First-principles data

According to r²SCAN, La2GaGe3 in C2 has a DOS near E$_F$ (about ±0.4 eV) of 0.403 states/eV per atom and a frequency of the highest optical mode at Γ in the computed cell of 251.0 cm-1. At the r²SCAN level, Li$_3$Au in Fm$\bar{3}$m shows a DOS near E$_F$ (about ±0.2 eV) of 0.304 states/eV per atom, a mean Fermi velocity ⟨v$_F$⟩ of 7.820 10⁵ m/s, a free-carrier plasma energy averaged over all directions of 6.063 eV and a direction-averaged resistivity scaling figure of merit (ρ$_{0λ}$) of 12.54 10⁻¹⁶ Ω m². Measurements on unstrained ZnSe (P63mc) find a volume of 22.39 Å³/atom (diffraction). At the r²SCAN level, wurtzite zinc selenide in P6$_3$mc (-0.5% uniaxial strain along [11-20]) shows an atomic volume of 22.7 Å3/atom. At the PET-MAD-S 1.6 (machine-learned potential) level, Rb$_4$SeS$_5$ in Cm shows a K$_0$ of 17 GPa. According to GGA-PBEsol, AlSiO$_3$ in P$\bar{3}$1m has an average electronic part of the relative permittivity of 3.231, an orientationally averaged refractive index in the long-wavelength limit of 1.797 and a n$_e$ − n$_o$ of -0.019. According to PET-OMat-S (machine-learned potential), Ga$_3$Al$_3$P$_4$As$_2$ in P3m1 has a lowest Γ-point phonon frequency excluding acoustic modes (imaginary reported as negative) of 48.39 cm-1, a directionally averaged lattice thermal conductivity κ$_L$ at 300 K of 32.88 W/(m·K), a phonon thermal conductivity κ$_{ph}$ in the plane normal to c at 300 K of 37.64 W/(m·K), a c-axis component of the lattice thermal conductivity tensor at 300 K of 23.37 W/(m·K) and a Tr(κ$_L$)/3 at 300 K with zero isotopic mass variance of 33.54 W/(m·K). At the SOGGA level, RaPtBr$_6$ in R$\bar{3}$m (remark: without LO-TO splitting) shows an ω$_{max}$(Γ) of 224 cm-1. At the GGA-PBEsol level, Nb$_2$Os in P$\bar{3}$m1 shows a DOS near E$_F$ (about ±0.2 eV) of 0.443 states/eV per atom. At the HSE level, Y$_3$Ir$_2$Zn in P4/mmm (remark: doubtful) shows a DOS near E$_F$ (about ±0.2 eV) of 0.274 states/eV per atom. At the WC level, LiMgLaPd$_2$ in I$\bar{4}$m2 (+1.6% uniaxial strain along [100], other dimensions held) shows a theoretical energy gap of 0.00 eV. Experimentally, VRu (Pm-3m) has a volume of 13.37 Å³/atom (diffraction). According to SCAN, B2 VRu in Pm$\bar{3}$m has an atomic volume of 13.3 Å3/atom. According to HSE, RuGa2 in Fddd (at 3 GPa) has a lowest Γ-point phonon frequency excluding acoustic modes (imaginary reported as negative) of 81.01 cm-1. At the r²SCAN level, ScZrRuRh in P4mm (remark: doubtful) shows a DOS near E$_F$ (about ±0.2 eV) of 0.337 states/eV per atom, a mean Fermi velocity ⟨v$_F$⟩ of 3.284 10⁵ m/s and a ħω_p,c of 2.983 eV. According to PBEsol+DMFT, Zr$_3$NiO in Cmcm has a largest paramagnetic-state d-shell local moment at long times of 0.052 μB, a largest unscreened (instantaneous) d-shell local moment of 1.059 μB and a quasiparticle mass renormalization of 1.058. At the HISS level, ZnSi$_3$ in P$\bar{6}$m2 shows a theoretical energy gap of 0.00 eV. According to r2SCAN+rVV10, BaCu$_2$GeSe$_4$ in I222 (remark: doubtful: the gap is so narrow that the bands may be inverted) has a CBM effective mass of 0.35 m_e. According to GGA-PBEsol, ScCd$_2$ in P6/mmm (on the lattice of ScZn2) has a mean nearest-neighbour (NN) spacing of 2.629 angstrom and a mean distance between the cadmium site and the 3 closest atoms of 2.477 angstrom. According to MN15, Te$_2$Se in R3m (at 0.5 GPa) has a theoretical energy gap of 1.77 eV. At the WC level, Al$_2$ZnSnN$_4$ in Pm (remark: doubtful: it includes the strain energy of another functional's geometry) shows an E$_{form}$ of -0.69 eV/atom. At the EAM (force field) level, Pt3Au2Cu in P-3m1 (remark: without LO-TO splitting) shows an ω$_{max}$(Γ) of 229 cm-1. At the BEEF-vdW level, Sc$_3$S$_4$ in I4/mmm (+1.6% biaxial strain in the (100) plane, other dimensions held) shows a DOS near E$_F$ (about ±0.2 eV) of 0.317 states/eV per atom, a total energy per atom referenced to zero strain of 5.892 meV/atom and a ⟨σ$_∥$⟩ (tension positive) of 2.965 GPa. At the DD-r2SCANH level, LaH2I in P-3m1 shows a theoretical direct band gap of 4.087 eV. According to WC, K2ZrH6 in P-62m has a lowest Γ-point phonon frequency excluding acoustic modes (imaginary reported as negative) of 79.53 cm-1. According to r²SCAN, HfNiBi in F-43m (remark: without LO-TO splitting) has an ω$_{max}$(Γ) of 183 cm-1. At the MACE-MPA-0+D3(BJ) (machine-learned potential) level, AgNCO in Cmcm shows an atomic volume of 15.5 Å3/atom. According to r2SCANh, CdSnZn$_2$Te$_4$ in I$\bar{4}$ (+1.5% uniaxial strain along [001]) has a theoretical direct band gap of 1.889 eV, a total energy per atom referenced to zero strain of 0.437 meV/atom and a stress along the uniaxial loading direction (positive for tension) of 0.279 GPa. At the TM level, InAlPSb in Pm (remark: doubtful) shows a hole conductivity effective mass (directional harmonic mean) of 0.378 m_e. According to WC, NaRbTe in F$\bar{4}$3m (remark: without LO-TO splitting) has an ω$_{max}$(Γ) of 110 cm-1. According to PET-OMAD-S+D3(BJ) (machine-learned potential), LiLa$_2$NbO$_6$ in P2$_1$/c (+4.5% shear strain between [001] and [010]) has a lowest Γ-point phonon frequency excluding acoustic modes (imaginary reported as negative) of 75.51 cm-1. According to LDA, Mg$_2$CoPtSb$_2$ in P$\bar{4}$m2 has a DOS near E$_F$ (about ±0.4 eV) of 0.640 states/eV per atom. According to LDA, TiNb$_2$Mo in F$\bar{4}$3m has an atomic volume of 16.0 Å3/atom. At the LDA level, Ag2AsS3 in Imm2 shows a DOS near E$_F$ (about ±0.2 eV) of 0.458 states/eV per atom.